Calculated properties

## MgO<sub>2</sub>Zn [#115], P = 3 GPa
PET-OMAD-S (machine-learned potential) results
mean lattice thermal conductivity at 300 K: 40.38 W/(m K)
lattice thermal conductivity across the c axis at 300 K: 44.39 W/(m K)
lattice thermal conductivity along the c axis at 300 K: 32.35 W/(m K)
mean lattice thermal conductivity at 300 K with a single isotope of each element: 44.12 W/(m K)

## Na<sub>8</sub>SSe<sub>3</sub> [#221]
PET-MAD-S 1.6+D3(BJ) (machine-learned potential) results
mean lattice thermal conductivity at 300 K: 4.383 W/(m K)
mean lattice thermal conductivity at 300 K with a single isotope of each element: 4.435 W/(m K)

## Ga<sub>2</sub>GeN<sub>4</sub>Zn [#121], (001) in-plane biaxial strain of +3%
r²SCAN results
mean lattice thermal conductivity at 300 K: 65.36 W/(m K)
lattice thermal conductivity across the c axis at 300 K: 64.78 W/(m K)
lattice thermal conductivity along the c axis at 300 K: 66.52 W/(m K)
mean lattice thermal conductivity at 300 K with a single isotope of each element: 70.65 W/(m K)

## CdS<sub>4</sub>TeZn<sub>4</sub> [#160]
GGA-PBEsol results
remark: doubtful
mean lattice thermal conductivity at 300 K: 8.638 W/(m K)
lattice thermal conductivity along the c axis at 300 K: 5.966 W/(m K)
mean lattice thermal conductivity at 300 K with a single isotope of each element: 8.985 W/(m K)

## Al<sub>2</sub>GaSb<sub>3</sub> [#20]
PET-OMat-S (machine-learned potential) results
mean lattice thermal conductivity at 300 K: 26.23 W/(m K)
mean lattice thermal conductivity at 300 K with a single isotope of each element: 26.61 W/(m K)

## cubic F<sub>2</sub>Sr [#225]
GGA-PBEsol results
mean lattice thermal conductivity at 300 K: 8.027 W/(m K)
mean lattice thermal conductivity at 300 K with a single isotope of each element: 8.038 W/(m K)
expt.: thermal conductivity = 8.07 W/(m K) (single crystal, 300 K)

## CuAu-ordered AsGa<sub>2</sub>P [#115], superlattice period 1 + 1
GGA-PBEsol results
mean lattice thermal conductivity at 300 K: 39.35 W/(m K)
lattice thermal conductivity across the c axis at 300 K: 40.65 W/(m K)
lattice thermal conductivity along the c axis at 300 K: 36.77 W/(m K)
mean lattice thermal conductivity at 300 K with a single isotope of each element: 40.30 W/(m K)
expt.: GaP0.5As0.5 (alloy, F-43m): thermal conductivity = 0.14 W/(cm K) (polycrystal, 273 K, Te-, Se- or Si-doped, n = 2-4e18 cm-3)

## zinc-blende BeTe, uniaxial strain ∥ [001]: +0.5%
GGA-PBEsol results
mean lattice thermal conductivity at 300 K: 84.97 W/(m K)
lattice thermal conductivity across the c axis at 300 K: 85.18 W/(m K)
lattice thermal conductivity along the c axis at 300 K: 84.54 W/(m K)
mean lattice thermal conductivity at 300 K with a single isotope of each element: 174.8 W/(m K)

## rhombohedral Al<sub>4</sub>C<sub>3</sub> [#166], uniaxial strain ∥ [11-20]: -2.4%
PET-OMAD-S (machine-learned potential) results
mean lattice thermal conductivity at 300 K: 22.45 W/(m K)
lattice thermal conductivity across the c axis at 300 K: 24.68 W/(m K)
lattice thermal conductivity along the c axis at 300 K: 17.99 W/(m K)
mean lattice thermal conductivity at 300 K with a single isotope of each element: 22.51 W/(m K)

## AlNaS<sub>2</sub> [#166]
r²SCAN results
mean lattice thermal conductivity at 300 K: 6.334 W/(m K)
lattice thermal conductivity across the c axis at 300 K: 7.912 W/(m K)
lattice thermal conductivity along the c axis at 300 K: 3.177 W/(m K)
mean lattice thermal conductivity at 300 K with a single isotope of each element: 6.364 W/(m K)

## ferroelectric LiTaO3 [R3c], at 15 GPa
PET-OMat-S (machine-learned potential) results
mean lattice thermal conductivity at 300 K: 11.63 W/(m K)
lattice thermal conductivity across the c axis at 300 K: 10.13 W/(m K)
lattice thermal conductivity along the c axis at 300 K: 14.62 W/(m K)
mean lattice thermal conductivity at 300 K with a single isotope of each element: 11.66 W/(m K)
expt.: LiTaO3 (R3c) at ambient pressure: thermal conductivity = 4.4 W/(m K) (298 K), thermal conductivity = 4.2 W/(m K) (single crystal); LiTaO3 (trigonal, R3c) at ambient pressure: thermal conductivity = 4.4 W/(m K)

## Al4AsSb3 [P-4m2], +1% uniaxial strain along [100]
PET-MAD-S 1.6 (machine-learned potential) results
mean lattice thermal conductivity at 300 K: 33.80 W/(m K)
lattice thermal conductivity across the c axis at 300 K: 36.46 W/(m K)
lattice thermal conductivity along the c axis at 300 K: 28.49 W/(m K)
mean lattice thermal conductivity at 300 K with a single isotope of each element: 34.60 W/(m K)

## Al<sub>5</sub>Ga<sub>3</sub>P<sub>8</sub> [#160]
PET-OMAD-S (machine-learned potential) results
mean lattice thermal conductivity at 300 K: 36.71 W/(m K)
lattice thermal conductivity across the c axis at 300 K: 42.19 W/(m K)
lattice thermal conductivity along the c axis at 300 K: 25.75 W/(m K)
mean lattice thermal conductivity at 300 K with a single isotope of each element: 37.37 W/(m K)

## 2H delafossite CuGaO<sub>2</sub>
r²SCAN results
mean lattice thermal conductivity at 300 K: 31.47 W/(m K)
lattice thermal conductivity across the c axis at 300 K: 24.69 W/(m K)
lattice thermal conductivity along the c axis at 300 K: 45.02 W/(m K)
mean lattice thermal conductivity at 300 K with a single isotope of each element: 32.01 W/(m K)

## MgS<sub>2</sub>Zn [#156], P = 4 GPa
r²SCAN results
mean lattice thermal conductivity at 300 K: 17.29 W/(m K)
lattice thermal conductivity across the c axis at 300 K: 18.74 W/(m K)
lattice thermal conductivity along the c axis at 300 K: 14.39 W/(m K)
mean lattice thermal conductivity at 300 K with a single isotope of each element: 18.15 W/(m K)

## BMg<sub>3</sub>N<sub>3</sub> [#123], uniaxial strain ∥ [001]: +2.4%
PET-OMat-S (machine-learned potential) results
mean lattice thermal conductivity at 300 K: 12.87 W/(m K)
lattice thermal conductivity across the c axis at 300 K: 14.98 W/(m K)
lattice thermal conductivity along the c axis at 300 K: 8.630 W/(m K)
mean lattice thermal conductivity at 300 K with a single isotope of each element: 13.21 W/(m K)

## Cd4Hg2SSe5 [P3m1]
GGA-PBEsol results
remark: doubtful: two programs disagree under PBEsol
mean lattice thermal conductivity at 300 K: 1.491 W/(m K)
lattice thermal conductivity across the c axis at 300 K: 1.744 W/(m K)
lattice thermal conductivity along the c axis at 300 K: 0.985 W/(m K)
mean lattice thermal conductivity at 300 K with a single isotope of each element: 1.507 W/(m K)

## Cd<sub>2</sub>CuGaSe<sub>4</sub> [#121]
PET-OMAD-S (machine-learned potential) results
mean lattice thermal conductivity at 300 K: 4.339 W/(m K)
lattice thermal conductivity across the c axis at 300 K: 4.444 W/(m K)
lattice thermal conductivity along the c axis at 300 K: 4.129 W/(m K)
mean lattice thermal conductivity at 300 K with a single isotope of each element: 4.385 W/(m K)

## PtSiTi [#216], P = 6 GPa
PET-OMAD-S (machine-learned potential) results
mean lattice thermal conductivity at 300 K: 35.47 W/(m K)
mean lattice thermal conductivity at 300 K with a single isotope of each element: 37.34 W/(m K)

## ScAlN2 [R-3m], -0.8% uniaxial strain along [11-20]
PET-OMAD-S (machine-learned potential) results
mean lattice thermal conductivity at 300 K: 24.86 W/(m K)
lattice thermal conductivity across the c axis at 300 K: 25.39 W/(m K)
lattice thermal conductivity along the c axis at 300 K: 23.80 W/(m K)
mean lattice thermal conductivity at 300 K with a single isotope of each element: 24.86 W/(m K)

## B2PSb [R3m], at 8 GPa
PET-OMAD-S (machine-learned potential) results
mean lattice thermal conductivity at 300 K: 150.2 W/(m K)
lattice thermal conductivity across the c axis at 300 K: 166.5 W/(m K)
lattice thermal conductivity along the c axis at 300 K: 117.6 W/(m K)
mean lattice thermal conductivity at 300 K with a single isotope of each element: 174.9 W/(m K)

## hexagonal LiO [P63/mmc], +1.6% biaxial strain in the (0001) plane
r²SCAN results
mean lattice thermal conductivity at 300 K: 5.633 W/(m K)
lattice thermal conductivity across the c axis at 300 K: 6.202 W/(m K)
mean lattice thermal conductivity at 300 K with a single isotope of each element: 5.689 W/(m K)

## zinc-blende CdSe [#216]
GGA-PBEsol results
mean lattice thermal conductivity at 300 K: 9.045 W/(m K)
mean lattice thermal conductivity at 300 K with a single isotope of each element: 9.369 W/(m K)
expt.: CdSe (P63mc): thermal conductivity = 4.53 W/(m K) (295 K)

## WZ AsIn, (0001) in-plane biaxial strain of -1.5%
PET-OMAD-S (machine-learned potential) results
mean lattice thermal conductivity at 300 K: 18.18 W/(m K)
lattice thermal conductivity across the c axis at 300 K: 17.27 W/(m K)
lattice thermal conductivity along the c axis at 300 K: 19.99 W/(m K)
mean lattice thermal conductivity at 300 K with a single isotope of each element: 18.20 W/(m K)
expt.: AsIn (P63mc): thermal conductivity = 14 W/(m K) (nanostructure, 70 nm, along c, 295 K, 3-omega on suspended single nanowires)